DFT results

Within r²SCAN, orthorhombic Mg₃PdAu (space group No. 63) is found to have a bulk elastic modulus of 76 GPa. Within r²SCAN, Mg6PdAu2 (space group P-3m1) is found to have a real part of the dielectric constant at a wavelength of 633 nm of -20 and an imaginary part of the dielectric constant at a wavelength of 633 nm of 22. monoclinic SrCl₂F₂ (space group No. 12) was studied in r²SCAN, where its atomic volume equals 22.1 Å^3/atom. monoclinic Na₂Ni₂MnO₆ (space group No. 12) was studied in r2SCAN+U, where its net magnetic moment μ equals 0.00 μB/atom. Within r²SCAN, hexagonal Sc₂RuGa₃ (space group No. 194) is found to have a site-resolved magnetic moment (Sc) of 0.15 μ_B. tetragonal CrPd₂Pt₉ (space group No. 123) was studied in r²SCAN, where its magnitude of the Cr spin magnetic moment with spin-orbit coupling equals 3.04 μ_B. Heusler LiAg₂Sn was studied in r²SCAN, where its atomic volume equals 18.1 Å^3/atom. Experimentally, LiAg2Sn (Fm-3m) has a volume of 17.90 Å³/atom (293 K, diffraction). monoclinic CsCoRhS₃ (space group No. 11) was studied in r²SCAN, where its net magnetic moment μ equals 0.00 μB/atom. Within r2SCAN+rVV10 shifted to the HSE06 gap, monoclinic Cu₂PdF₈ (space group No. 12) is found to have an energy at which direct absorption first reaches 1 per micrometre of 2.99 eV, a computed offset of the absorption onset above the band gap of 0.03 eV, an energy at which direct absorption first reaches 10 per micrometre of 3.04 eV, a direct absorption coefficient at 589 nm of 0.00 per μm and a η_max of an ideal 0.5 μm thick solar cell (direct transitions only) of 4.6 %. CoNi3Zn (space group P21/m) was studied in r²SCAN, where its free-carrier plasma frequency equals 5.20 eV, its rms band velocity at the Fermi level equals 3.55 ×10⁵ m/s, its resistivity–mean free path product (ρλ) equals 9.47 ×10⁻¹⁶ Ω m², its smallest intraband plasma frequency equals 5.12 eV, its largest principal plasma frequency equals 5.35 eV and its resistivity × MFP along the best axis equals 8.03 ×10⁻¹⁶ Ω m². Within r²SCAN, orthorhombic HfPd₆Zn₅ (space group No. 65) is found to have a hafnium 5d occupation number per atom of 3.0, an occupied Hf 5d band centre relative to EF of -3.49 eV, a palladium 4d occupation number per atom of 9.4, an occupied Pd 4d band centre relative to EF of -3.65 eV, a zinc 3d occupation number per atom of 10 and an occupied Zn 3d band centre relative to EF of -7.61 eV. Within r²SCAN, tetragonal Mg₇Au₂In (space group No. 139) is found to have a bulk elastic modulus of 55 GPa. Within r2SCAN+rVV10, LaO (space group P63/m) is found to have a magnitude of the O quadrupole coupling constant of 0.272 MHz and a highest O NQR frequency of 0.081 MHz. Within r²SCAN, orthorhombic Mg₂Pd₅Te (space group No. 55) is found to have a CIELAB lightness L* of 81, a CIE a* of -2, a b* (CIELAB color) of 5 and a C* (CIELAB color) of 6. monoclinic Ti₂Nb₄Ga₃C₃ (space group No. 15) was studied in r²SCAN, where its average Ti Bader charge equals 1.49 e, its average Nb Bader charge equals 1.29 e, its average Ga Bader charge equals -0.78 e and its average C Bader charge equals -1.93 e. Within r²SCAN, orthorhombic La₃SbO₇ (space group No. 63) is found to have a stiffness matrix element C44 of 57.9 GPa, a stiffness matrix element C55 of 87.6 GPa and a stiffness matrix element C66 of 70.6 GPa. AgSeO3 (space group P-1) was studied in HSE06, where its computed electronic band gap equals 1.83 eV. Within r2SCAN shifted to the HSE06 gap, Cs₃HSe₂O₈ phase III is found to have a n (λ = 589 nm, E nearly ⊥ ab) of 1.62, a n (E ∥ b, λ = 589 nm) of 1.64 and a n (λ = 589 nm, E at 4° to a) of 1.66. RbMgMoCl6 (space group P312) was studied in r2SCAN+U+rVV10, where its magnetization equals 0.13 T. orthorhombic SrCaPdSi₃ (space group No. 69) was studied in r²SCAN, where its atomic volume equals 22.0 Å^3/atom. triclinic C₂₂H₁₅NOS (space group No. 2) was studied in r2SCAN + SOC, where its magnitude of the valence-band spin splitting equals 0.00 meV, its spin-splitting parameter α of the valence band equals 0.00 eV Å, its SOC-induced conduction-band spin splitting equals 0.00 meV and its conduction-band spin-splitting constant α equals 0.00 eV Å. Within r²SCAN, orthorhombic Ni₅Pd (space group No. 65) is found to have a free-carrier plasma frequency of 6.71 eV, an rms band velocity at the Fermi level of 4.00 ×10⁵ m/s, a resistivity–mean free path product (ρλ) of 5.72 ×10⁻¹⁶ Ω m², a smallest intraband plasma frequency of 6.68 eV, a largest principal plasma frequency of 6.75 eV and a resistivity × MFP along the best axis of 5.55 ×10⁻¹⁶ Ω m². Within r2SCAN+U, monoclinic Sr₂La₆Cu₃IrO₁₆ (space group No. 12) is found to have a formation energy from the elements of -2.75 eV atom⁻¹. cubic La₄CoZn (space group No. 216) was studied in r²SCAN, where its real part of the dielectric constant at a wavelength of 633 nm equals -11 and its imaginary part of the dielectric constant at a wavelength of 633 nm equals 25.